Computed values

crystal & symmetry & theory & remark & result & lab value \\
\hline
monoclinic ordered PdNi3Ge0.5Si1.5 & Pm & AM05 & doubtful: it includes the strain energy of another functional's geometry & ΔHf -0.6 eV/atom & - \\
CdHgSe2 & P-4m2 & PBE & doubtful & G_VRH 13.16 GPa; E_VRH 35.88 GPa; single-crystal elastic constant C11 66.12 GPa; single-crystal elastic constant C12 26.69 GPa; single-crystal elastic constant C13 38.63 GPa; single-crystal elastic constant C33 52.98 GPa & - \\
CdP2 & Pna21 & PET-MAD-S 1.6 (machine-learned potential) & - & volume 23 Å^3/atom & volume = 23.07 Å³/atom (diffraction) \\
SnMoSSe3 & P3m1 & PBE+D3(BJ) & doubtful & cell length c 12.49 Å & - \\